Calculated properties

When B2 YMg (space group Pm-3m) is calculated with optB88-vdW (remark: without LO-TO splitting), the top optical phonon is 221 cm⁻¹.
We ran PBEsol on zinc-blende BAs (-1.5% biaxial strain in the (001) plane) and found that its hole mass (harmonic mean over directions) is 0.227 m_e, its energy relative to the unstrained cell is 6.614 meV/atom and its mean in-plane stress, positive in tension is -4.972 GPa.
When Cu2O (space group Pn-3m) is calculated with PBE+D3, the lowest optical phonon at the zone centre (negative if imaginary) is 55.14 cm⁻¹.
As measured, unstrained Sn (I41/amd) has a volume of 27.05 Å³/atom (diffraction). When white tin (Sn) (+3% biaxial strain in the (001) plane) is calculated with SevenNet-0 (machine-learned potential), the volume is 29.9 Å³ per atom.
As measured, YPtSb (F-43m) at ambient pressure has a band gap of 0.16 eV (high-temperature resistivity). We ran HSE06@PBE on YPtSb (space group F-43m) (at 1 GPa) and found that its computed smallest direct gap is 1.018 eV.
We ran LDA on Heusler ScPd2Ga and found that its density of states within about 0.2 eV of the Fermi level is 0.477 states/eV per atom and its mean Fermi velocity is 6.240 10⁵ m/s.
We ran SCAN on LaSnPb2 (space group P4/mmm) and found that its energy of mixing from LaPb3 and LaSn3 in the Pm-3m structure is 8.054 meV/atom.
Measurements on WB (I41/amd) find a bulk modulus of 381 GPa (powder, radial X-ray diffraction in a diamond anvil cell to 36 GPa). We ran PET-OMAD-S (machine-learned potential) on alpha-WB (space group I41/amd) and found that its bulk modulus is 313 GPa.
When cubic perovskite CsHgF3 (space group Pm-3m, No. 221) is calculated with revPBE (remark: doubtful), the hole mass (harmonic mean over directions) is 0.967 m_e.
We ran PET-OMat-S (machine-learned potential) on Al4SbP3 (space group P-43m, No. 215) and found that its volume is 23.0 Å³ per atom.
When AuCu3-type YPd3 is calculated with PET-OMAD-S (machine-learned potential) (remark: without LO-TO splitting), the top optical phonon is 192 cm⁻¹.
We ran PBEsol on rutile-type IrO2 and found that its resistivity times mean free path, ρλ (along c) is 15.51 10⁻¹⁶ Ω m².
When BP (F-43m) is measured, the volume is 11.68 Å³/atom (diffraction). We ran PBEsol on BP (space group P-6m2, No. 187) and found that its volume is 10.2 Å³ per atom.
Experimentally, unstrained Zr2Ni (I4/mcm) has a volume of 18.32 Å³/atom (diffraction). We ran EAM (force field) on Zr2Ni (space group I4/mcm, No. 140) (+2.4% uniaxial strain along [100]) and found that its volume is 17.8 Å³ per atom.
When CdAlInSe4 (space group I-4) is calculated with PBEsol, the bulk modulus is 33 GPa.
We ran PET-OMAD-S (machine-learned potential) on Sr3PbTe4 (space group Pm-3m, No. 221) and found that its energy of formation is -1.40 eV per atom.
We ran PBEsol on GaAlBAs3 (space group P3m1, No. 156) and found that its elastic constant C33 is 196.2 GPa, its elastic constant C44 is 43.71 GPa, its Poisson's ratio (Hill average) is 0.247, its Vickers hardness (empirical estimate) is 7.572 GPa, its longitudinal speed of sound in a polycrystal is 5.654 km/s and its transverse speed of sound in a polycrystal is 3.277 km/s.
We ran PBE0@PBE on LiBeP (space group P4/nmm, No. 129) and found that its computed band gap is 2.48 eV.
When NiCuGa (space group P3m1) is calculated with PBEsol, the lowest optical phonon at the zone centre (negative if imaginary) is 106.4 cm⁻¹, the resistivity from phonons at 300 K (in the basal plane) is 9.941 μΩ cm, the resistivity from phonons at 300 K (along c) is 7.864 μΩ cm, the electron-phonon coupling constant λ is 0.261 and the electrons' mean free path at 300 K is 10.13 nm.
We ran PET-OMAD-S (machine-learned potential) on Au2PdIn (space group P3m1) and found that its volume is 17.6 Å³ per atom.
We ran PET-OMAD-S (machine-learned potential) on zinc-blende AlAs (-3.6% uniaxial strain along [110]) and found that its energy relative to the unstrained cell is 9.751 meV/atom and its uniaxial stress, positive in tension is -3.793 GPa.
We ran PBEsol on PdSiGe (space group I-4m2, No. 119) (remark: without LO-TO splitting) and found that its top optical phonon is 228 cm⁻¹.
When B1 CaTe is calculated with PET-OMAD-S (machine-learned potential), the shear modulus (Hill average) is 25.65 GPa, the Young's modulus (Hill average) is 63.93 GPa, the elastic constant C11 is 95.42 GPa, the elastic constant C12 is 15.30 GPa, the elastic constant C44 is 18.88 GPa and the highest zone-centre vibration of the computed cell is 176.1 cm⁻¹.
We ran PET-MAD-S 1.6+D3(BJ) (machine-learned potential) on MgHgS2 (space group P-4m2) and found that its bulk modulus is 59 GPa.